Simulation summary

Within r²SCAN, SrCaSb4 [#2] (biaxially strained by -1% in the (001) plane) is found to have an a of 6.397 angstrom, a b of 6.414 angstrom, a cell parameter along the c axis of 9.374 angstrom, a calculated density of 5.534 g/cm³, a ⟨dNN⟩ of 3.036 angstrom and a minimum first-shell coordination distance d_min of Ca of 3.310 angstrom. Within r²SCAN, LaPdAuAg [#160] is found to have an a of 4.651 angstrom, a cell parameter along the c axis of 14.29 angstrom, a calculated density of 10.24 g/cm³ and a ⟨dNN⟩ of 2.831 angstrom. LiNbO3-type MgTiO3 [R3c] (+1% uniaxial strain along [11-20]) was studied in r²SCAN, where its a equals 5.070 angstrom, its cell parameter along the c axis equals 13.71 angstrom, its calculated density equals 3.899 g/cm³, its ⟨dNN⟩ equals 1.889 angstrom, its minimum first-shell coordination distance d_min of Mg equals 2.046 angstrom and its distance from magnesium to the furthest atom in its first coordination sphere equals 2.151 angstrom. As measured, MgTiO3 (LiNbO3-type, R3c) has a = 5.077, c = 13.716 Å (quenched from 21 GPa and 1600 °C, measured at ambient pressure, powder X-ray diffraction). As measured, unstrained MgTiO3 (geikielite, ilmenite type, R-3) has a density of 3.896 g/cm³ (299 K, X-ray diffraction). Pb3Si2Ge [#8] was studied in r²SCAN, where its a equals 7.669 angstrom, its b equals 13.14 angstrom, its cell parameter along the c axis equals 4.402 angstrom, its calculated density equals 6.861 g/cm³, its ⟨dNN⟩ equals 2.556 angstrom and its average distance d_avg from Pb to the 4 nearest atoms equals 2.804 angstrom. ZrIrPtZn [#119] was studied in r²SCAN, where its a equals 4.146 angstrom, its cell parameter along the c axis equals 7.398 angstrom, its calculated density equals 14.21 g/cm³ and its ⟨dNN⟩ equals 2.778 angstrom. Within r²SCAN, alpha-B [R-3m] (-1.5% uniaxial strain along [11-20]) is found to have an a of 4.894 angstrom, a cell parameter along the c axis of 12.53 angstrom, a calculated density of 2.510 g/cm³, a ⟨dNN⟩ of 1.715 angstrom, a minimum first-shell coordination distance d_min of B of 1.665 angstrom and a distance from boron to the furthest atom in its first coordination sphere of 2.015 angstrom. In the lab, unstrained B (R-3m) shows a = 4.918, c = 12.581 Å (diffraction). In the lab, unstrained B (phase not stated) shows a density of 2.34 g/cm³ (298 K). Within r²SCAN, Sc2IrNi3 [#166] is found to have an a of 4.836 angstrom, a cell parameter along the c axis of 12.59 angstrom, a calculated density of 8.951 g/cm³ and a ⟨dNN⟩ of 2.578 angstrom. MgAlGaSnAs4 [I-4] (at 2 GPa) was studied in HSE, where its a equals 5.796 angstrom, its cell parameter along the c axis equals 11.64 angstrom, its calculated density equals 4.583 g/cm³, its ⟨dNN⟩ equals 2.485 angstrom, its minimum first-shell coordination distance d_min of Sn equals 2.585 angstrom and its distance from tin to the furthest atom in its first coordination sphere equals 2.585 angstrom. GaIn3N4 [#31] was studied in r²SCAN, where its a equals 6.905 angstrom, its b equals 5.981 angstrom, its cell parameter along the c axis equals 5.585 angstrom, its calculated density equals 6.770 g/cm³ and its ⟨dNN⟩ equals 2.027 angstrom. Within r²SCAN, CdSnZn2Te4 [#12] is found to have an a of 14.07 angstrom, a b of 4.217 angstrom, a cell parameter along the c axis of 7.260 angstrom, a calculated density of 6.829 g/cm³, a ⟨dNN⟩ of 2.916 angstrom and an interaxial angle β in the conventional cell of 99.99 °. SnGeSi [#164] was studied in r²SCAN, where its a equals 4.162 angstrom, its cell parameter along the c axis equals 10.25 angstrom, its calculated density equals 4.738 g/cm³ and its ⟨dNN⟩ equals 2.464 angstrom. Al3PSb2 [#44] was studied in r²SCAN, where its a equals 4.198 angstrom, its b equals 12.60 angstrom, its cell parameter along the c axis equals 5.934 angstrom, its calculated density equals 3.760 g/cm³, its ⟨dNN⟩ equals 2.479 angstrom and its minimum first-shell coordination distance d_min of Sb equals 2.644 angstrom. Sn2Sc2Te5 [#164] was studied in r2SCAN+rVV10, where its a equals 4.282 angstrom, its cell parameter along the c axis equals 17.60 angstrom, its calculated density equals 5.735 g/cm³ and its ⟨dNN⟩ equals 2.996 angstrom. Within HSE, AgMn2InTe4 [#121] (biaxially strained by -1.5% in the (001) plane) is found to have an a of 6.371 angstrom, a cell parameter along the c axis of 12.97 angstrom, a calculated density of 5.315 g/cm³, a ⟨dNN⟩ of 2.764 angstrom, a minimum first-shell coordination distance d_min of In of 2.799 angstrom and a distance from indium to the furthest atom in its first coordination sphere of 2.799 angstrom. Within HSE, Mg2Zn3CdS2Se4 [#1] is found to have an a of 6.664 angstrom, a b of 7.042 angstrom, a cell parameter along the c axis of 7.063 angstrom, a calculated density of 4.260 g/cm³, a ⟨dNN⟩ of 2.427 angstrom and a minimum first-shell coordination distance d_min of Mg of 2.436 angstrom. In5Ga2P5As2 [#160] was studied in HSE, where its a equals 4.127 angstrom, its cell parameter along the c axis equals 70.95 angstrom, its calculated density equals 4.846 g/cm³, its ⟨dNN⟩ equals 2.487 angstrom, its minimum first-shell coordination distance d_min of P equals 2.366 angstrom and its distance from phosphorus to the furthest atom in its first coordination sphere equals 2.561 angstrom. Within r²SCAN, Ga2Al3P5 [#160] (2 GPa) is found to have an a of 3.839 angstrom, a cell parameter along the c axis of 47.02 angstrom, a calculated density of 3.115 g/cm³, a ⟨dNN⟩ of 2.349 angstrom, a minimum first-shell coordination distance d_min of Ga of 2.342 angstrom and a distance from gallium to the furthest atom in its first coordination sphere of 2.351 angstrom. Within HSE, AlB2P2As [#44] is found to have an a of 3.414 angstrom, a b of 3.437 angstrom, a cell parameter along the c axis of 15.22 angstrom, a calculated density of 3.449 g/cm³, a ⟨dNN⟩ of 2.079 angstrom and a minimum first-shell coordination distance d_min of P of 2.021 angstrom. Within r²SCAN, NaInSe2 [P-3m1] is found to have an a of 3.980 angstrom, a cell parameter along the c axis of 7.058 angstrom, a calculated density of 5.072 g/cm³, a ⟨dNN⟩ of 2.839 angstrom and an average distance d_avg from Se to the 6 nearest atoms of 2.902 angstrom. Within r2SCAN+D3(BJ), GaSnSe3 [#162] (biaxially strained by -0.75% in the (0001) plane) is found to have an a of 6.552 angstrom, a cell parameter along the c axis of 6.877 angstrom, a calculated density of 5.525 g/cm³, a ⟨dNN⟩ of 2.561 angstrom, a minimum first-shell coordination distance d_min of Se of 2.541 angstrom and a distance from selenium to the furthest atom in its first coordination sphere of 2.640 angstrom. CdSn2ZnTe4 [#12] was studied in r²SCAN, where its a equals 14.34 angstrom, its b equals 4.340 angstrom, its cell parameter along the c axis equals 7.537 angstrom, its calculated density equals 6.660 g/cm³, its ⟨dNN⟩ equals 2.994 angstrom and its interaxial angle β in the conventional cell equals 100.3 °. AuAsTe4 [#12] (+1.5% axial strain in the [100] direction) was studied in GGA-PBEsol, where its a equals 12.79 angstrom, its b equals 4.163 angstrom, its cell parameter along the c axis equals 7.131 angstrom, its calculated density equals 8.278 g/cm³, its ⟨dNN⟩ equals 2.831 angstrom and its minimum first-shell coordination distance d_min of Au equals 2.807 angstrom. Within GGA-PBEsol, TiS [P63/mmc] is found to have an a of 3.207 angstrom, a cell parameter along the c axis of 6.407 angstrom, a calculated density of 4.651 g/cm³ and a ⟨dNN⟩ of 2.448 angstrom. In experiments on TiS (P63/mmc), a = 3.299, c = 6.38 Å (diffraction) and the density is 4.46 g/cm³ (hexagonal, theoretical density). Y4Au3Li [#123] was studied in GGA-PBEsol, where its a equals 3.596 angstrom, its cell parameter along the c axis equals 14.20 angstrom, its calculated density equals 8.626 g/cm³ and its ⟨dNN⟩ equals 3.051 angstrom.